Sr3Sc4O9 [R3] / hybrid DFT (HSE06) / calculated direct band gap: 5.46 eV / mass density: 4.46 g/cm3 / formation energy with respect to competing phases: 24 meV per atom
orthorhombic Cs₂LiCuMg₂Te₄ [C222, no. 21] / hybrid DFT (HSE06) / calculated direct band gap: 3.01 eV / calculated Eg^SOC: 2.69 eV
NaScTi2Se2S4 [C2/m] / hybrid DFT (HSE06) / calculated direct band gap: 1.57 eV
PtBr2F2 [P21/c] / hybrid DFT (HSE06) / calculated direct band gap: 2.77 eV / calculated Eg^SOC: 2.48 eV
Bi3InS6 [Ia-3] / hybrid DFT (HSE06) / calculated direct band gap: 2.05 eV
monoclinic Cs₂Rb₃Sr₂Ta₂O₈F₃ [C2, no. 5] / hybrid DFT (HSE06) / calculated direct band gap: 5.06 eV
monoclinic Sr₂CuRuO₆ [Cm, no. 8] / DFT (r2SCAN) / calculated direct band gap: 0.38 eV
NaMg2Al2SbTe4 [C2] / hybrid DFT (HSE06) / calculated direct band gap: 2.82 eV / calculated Eg^SOC: 2.60 eV
rhombohedral Fr₂O [R3̄m, no. 166] / hybrid DFT (HSE06) / calculated direct band gap: 2.30 eV / calculated Eg^SOC: 1.59 eV
RbLa3Hf4Sb2Te2O24 [P1] / hybrid DFT (HSE06) / calculated direct band gap: 5.00 eV
tetragonal AlTaO₄ [P4̄2₁m, no. 113] / hybrid DFT (HSE06) / calculated direct band gap: 4.37 eV
rhombohedral NaNbN₂ [R3, no. 146] / hybrid DFT (HSE06) / calculated direct band gap: 3.29 eV
rhombohedral SrMgSbBr [R3̄m, no. 166] / hybrid DFT (HSE06) / calculated direct band gap: 2.51 eV
orthorhombic BeGaB₃O₇ [C222₁, no. 20] / hybrid DFT (HSE06) / calculated direct band gap: 6.53 eV / calculated Eg^SOC: 6.43 eV / mass density: 4.08 g/cm3 / formation energy with respect to competing phases: 21 meV per atom
calcite CaCO3 [R-3c] / hybrid DFT (HSE06) / calculated direct band gap: 7.31 eV
orthorhombic PbHfS₃ [Pnma, no. 62] / HSEsol / calculated direct band gap: 1.79 eV / mass density: 7.15 g/cm3 / formation energy with respect to competing phases: 47 meV per atom; vs measured: density 6.84 g/cm³ (orthorhombic, X-ray density)
rhombohedral CdIn₄P₄S [R3m, no. 160] / HSE06+D3 / calculated direct band gap: 1.44 eV / calculated Eg^SOC: 1.39 eV / mass density: 4.89 g/cm3 / formation energy with respect to competing phases: 11 meV per atom
monoclinic LiN₃ [C2/m, no. 12] / hybrid DFT (HSE06) / calculated direct band gap: 5.52 eV
monoclinic KNaTiO₂(O₂) [Cc, no. 9] / hybrid DFT (HSE06) / calculated direct band gap: 4.89 eV / mass density: 3.05 g/cm3 / formation energy with respect to competing phases: 77 meV per atom
CaMgHf2O6 [Pmc21] / hybrid DFT (HSE06) / calculated direct band gap: 6.31 eV / calculated Eg^SOC: 6.28 eV
monoclinic In₂SeS₂ [Cc, no. 9] / hybrid DFT (HSE06) / calculated direct band gap: 2.42 eV
trigonal Ac₂O₃ [P3̄m1, no. 164] / hybrid DFT (HSE06) / calculated direct band gap: 5.24 eV / calculated Eg^SOC: 4.81 eV / mass density: 9.16 g/cm3; vs measured: density 9.19 g/cm³ (printed as specific gravity)
triclinic ordered Sb₂Se₂.₆₂₅S₀.₃₇₅ [P1̄, no. 2] / hybrid DFT (HSE06) / calculated direct band gap: 1.53 eV / calculated Eg^SOC: 1.38 eV
orthorhombic HgTa₂O₆ [Pbcn, no. 60] / hybrid DFT (HSE06) / calculated direct band gap: 4.56 eV
cubic Cu₃AsS₄ [P4̄3m, no. 215] / hybrid DFT (HSE06) / calculated direct band gap: 0.60 eV / calculated Eg^SOC: 0.12 eV / mass density: 4.43 g/cm3 / formation energy with respect to competing phases: 29 meV per atom; vs measured: Cu3AsS4 (Pmn21): smallest direct gap 1.44 eV (optical and photocurrent spectra); Cu3AsS4 (enargite, Pmn21): band gap 1.28 eV, density 4.4 g/cm³ (specific gravity)
monoclinic SrPt₄P₆ [C2/m, no. 12] / hybrid DFT (HSE06) / calculated direct band gap: 0.66 eV / calculated Eg^SOC: 0.66 eV
AuHf2(PO4)3 [C2] / hybrid DFT (HSE06) / calculated direct band gap: 4.84 eV / calculated Eg^SOC: 4.62 eV
Cd7Zn2(OH)Se2S6Cl [P21/m] / HSE06+D3 / calculated direct band gap: 2.24 eV / calculated Eg^SOC: 2.18 eV / mass density: 4.89 g/cm3 / formation energy with respect to competing phases: 34 meV per atom
matlockite-type NdOCl / hybrid DFT (HSE06) (remark: 4f levels left out) / calculated direct band gap: 6.15 eV; vs measured: NdOCl (P4/nmm): band gap 4.57 eV (nanostructure)
hexagonal TlGaO₃ [P6₃/mmc, no. 194] / hybrid DFT (HSE06) / calculated direct band gap: 2.00 eV / calculated Eg^SOC: 1.84 eV / mass density: 8.79 g/cm3 / formation energy with respect to competing phases: 30 meV per atom
orthorhombic YCu₃I₆ [Pmn2₁, no. 31] / hybrid DFT (HSE06) / calculated direct band gap: 2.70 eV / calculated Eg^SOC: 2.44 eV
tetragonal Mg₂ZnO₃ [I4/mmm, no. 139] / DFT (r2SCAN) / calculated direct band gap: 4.21 eV